At the HISS level, Ag₃TeO₄F (space group P4̄3m) shows a theoretical minimum direct band gap of 3.086 eV, a c11 of 59.77 GPa, a c12 of 58.31 GPa and a c44 of -6.54 GPa.
According to B1WC, wurtz-stannite CdAg₂SiS₄ (+1.6% biaxial (010) strain at constant perpendicular cell length) has a theoretical minimum direct band gap of 2.048 eV. Experimentally, unstrained CdAg2SiS4 (Pmn21) has a band gap of 2.56 eV (powder, diffuse reflectance).
According to GGA-PBEsol, ZnBeTe₂ (space group Pmn2₁) (ε_[001] = -1.2%, uniaxial) has a theoretical minimum direct band gap of 1.730 eV.
At the DD-PBE0 level, LaFBrI (space group R3m) shows a theoretical minimum direct band gap of 4.955 eV.
At the r2SCAN+D4 level, Cu₂LuLaO₂Se₂ (space group P4mm) ((100)-plane biaxial strain: +1%) shows a theoretical minimum direct band gap of 1.435 eV.
At the optB88-vdW level, TaBa₂RbO₅ (space group Immm) (at the lattice parameters of RbSr₂TaO₅) shows a theoretical minimum direct band gap of 3.501 eV.
At the r2SCAN-L level, WSSe (space group P6̄m2) (+1.2% [11̄00]/[0001] shear strain) shows a theoretical minimum direct band gap of 1.015 eV. Experiment gives WSSe (alloy, P63/mmc) an optical gap of 1.77 eV (1 layer, micro-photoluminescence peak).
According to r²SCAN, MgSiF6 (space group Fm-3m) has a theoretical minimum direct band gap of 8.565 eV.
At the HSE level, Sn₃GeS₄ (space group Pm) shows a theoretical minimum direct band gap of 1.664 eV. In experiments on Ge0.25Sn0.75S (Pnma), the smallest direct gap is 1.31 eV (nanostructure, diffuse reflectance).
At the DD-PBE0 level, KB3S5 (space group P1) (-2.4% uniaxial strain along [010]) shows a theoretical minimum direct band gap of 4.334 eV.
According to AK13, Al₃CuP₂S₂ (space group P4̄m2) has a theoretical minimum direct band gap of 2.045 eV.
At the optB88-vdW level, zinc silicon nitride (space group R3̄m) (ε_[0001] = +1.5%, uniaxial) shows a theoretical minimum direct band gap of 3.011 eV.
At the GW (G0W0@r2SCAN) level, ZnPtVLi (space group F4̄3m) shows a theoretical minimum direct band gap of 0.901 eV.
At the r2SCAN+D3(BJ)-ATM level, 9R-zinc sulfide (space group R3m) shows a theoretical minimum direct band gap of 2.804 eV. In experiments on ZnS (sphalerite, F-43m), the band gap is 3.6 eV (at Γ).
At the r2SCAN+D3(BJ)-ATM level, Zn₅MgS₄Se₂ (space group P3m1) ((0001)-plane biaxial strain: +1%) shows a theoretical minimum direct band gap of 2.175 eV.
According to GW (G0W0@r2SCAN), Sn₃Hf₂S₄Se₆ (space group P3m1) has a theoretical minimum direct band gap of 1.851 eV.
According to rev-vdW-DF2, antifluorite lithium telluride (space group Fm3̄m) ((001)-plane biaxial strain: -0.5%) has a theoretical minimum direct band gap of 2.864 eV.
At the rMGGAC level, Cu₂AgPS₄ (space group I4̄2m) shows a theoretical minimum direct band gap of 1.931 eV.
According to HSE, AlB₃N₄ (space group P4̄m2) (pressure: 6 GPa) has a theoretical minimum direct band gap of 4.919 eV.
According to HSE, alpha-zinc diphosphide (+3% biaxial (001) strain at constant perpendicular cell length) has a theoretical minimum direct band gap of 2.197 eV. Experimentally, unstrained ZnP2 (P43212) has a smallest direct gap of 2.46 eV (at an unstated temperature).
According to HSE06+D3(BJ), BiSbOS₂ (space group P4/nmm) has a theoretical minimum direct band gap of 0.507 eV.
At the HSE06+D3(BJ) level, InAlS3 (space group C2/m) shows a theoretical minimum direct band gap of 2.537 eV, a polycrystalline shear modulus in the Voigt-Reuss-Hill approximation of 18.17 GPa, a Hill Young's modulus EH of 46.58 GPa and a polycrystalline Poisson's ratio ν (Hill average) of 0.282.
According to rVV10, Sn2ZrF8 (space group C2/m) (-2.4% biaxial strain in the (001) plane) has a theoretical minimum direct band gap of 3.749 eV.
At the BEEF-vdW level, Sc₃Cd₃Sb₃SeS₂ (space group Cm) (at the lattice parameters of Cd₃Sc₃As₃SeS₂) shows a theoretical minimum direct band gap of 0.398 eV.
According to HISS, CuAuRb₂Se₂ (space group C2/m) (ε_[001] = -2%, uniaxial) has a theoretical minimum direct band gap of 2.610 eV.
At the HSE level, Heusler AlRu₂Nb (ε_[111] = +0.5%, uniaxial) (remark: doubtful) shows a theoretical minimum direct band gap of 0.555 eV.
At the DD-PBE0+SOC level, Sr2AsI (space group R-3m) shows a theoretical minimum direct band gap of 2.670 eV.
According to r2SCANh, Cd3HgSTe3 (space group Pm) (at 1.5 GPa) has a theoretical minimum direct band gap of 1.090 eV.
According to HSE, K2InCl5 (space group C2) has a theoretical minimum direct band gap of 5.129 eV.
According to rev-vdW-DF2, Ba3As2P4N8O6 (space group P-1) has a theoretical minimum direct band gap of 3.217 eV.
According to DD-RSH-CAM, Zn₄Cd₂SeS₅ (space group P1) (ε_[001] = +3%, uniaxial) has a theoretical minimum direct band gap of 3.128 eV.
According to HSEsol, Sn2Ge3S2Se3 (space group R3m) (-1.5% uniaxial strain along [0001]) has a theoretical minimum direct band gap of 0.401 eV.